Computed values

- orthorhombic BaSiH2 (Pnma): HSE06 hybrid DFT calculated band-gap energy 0.11 eV
- trigonal TiOF2 (P3121): r2SCAN+U formation energy from the elements -3.53 eV per atom
- tetragonal CsMnAs (P4/nmm): r2SCAN+rVV10 site magnetic moment (max.) 4.09 μB, μ_0M_s 0.00 T, energy of the lowest non-ferromagnetic order relative to the ferromagnetic state -337 meV per magnetic atom [lab value: ordered moment 4.07 μB (powder, for Mn, 10 K, neutron diffraction)]
- monoclinic LiLuOF2 (P21/c), gap: HSE06, wavelength: 589, thickness: 500: r2SCAN meta-GGA calculated Kane energy at the minimum direct band gap 0.81 eV
- orthorhombic Cs2Pd2Se5 (Fmmm): HSEsol calculated minimum direct band gap 1.10 eV, theoretical density 5.62 g/cc
- trigonal LiLaTe2 (P3m1): r2SCAN meta-GGA formation energy from the elements -1.59 eV per atom
- Tl6SI4 (P4/mnc): r2SCAN+rVV10 cell volume per atom 36.5 Å3/atom [lab value: volume 36.69 Å³/atom (293 K, diffraction)]
- tetragonal Ca5Ru (I4/m): r2SCAN+rVV10 cell volume per atom 35.6 Å3/atom
- orthorhombic Lu2Au (Pnma): r2SCAN meta-GGA theoretical density 12.51 g/cc, formation energy with respect to competing phases -86 meV/atom, crystal binding energy relative to isolated atoms 4.74 eV per atom, Fermi-level density of states 0.53 per eV per atom
- BaFeO2 (P4/mmm): r2SCAN meta-GGA site magnetic moment (max.) 3.32 μB, μ_0M_s 0.00 T, magnitude of the spin polarization at the Fermi level 0.0 %, energy of the lowest non-ferromagnetic order relative to the ferromagnetic state -119 meV per magnetic atom
- orthorhombic CsNaNi2F6 (Amm2): r2SCAN+rVV10 theoretical density 4.92 g/cc, formation energy with respect to competing phases 56 meV/atom, crystal binding energy relative to isolated atoms 4.27 eV per atom
- orthorhombic Be2PI (Pmmn): HSE06 hybrid DFT calculated minimum direct band gap 1.65 eV
- orthorhombic Sc2B3C5 (Amm2): DFT (PBE) net magnetization 0.00 μB per atom
- monoclinic WMo3O12 (Pm): HSE06 hybrid DFT calculated minimum direct band gap 3.82 eV
- La2BrCl2 (P-3m1): HSEsol formation energy from the elements -1.98 eV per atom
- LuCd2TaO6 (R3): r2SCANh formation energy with respect to competing phases 27 meV/atom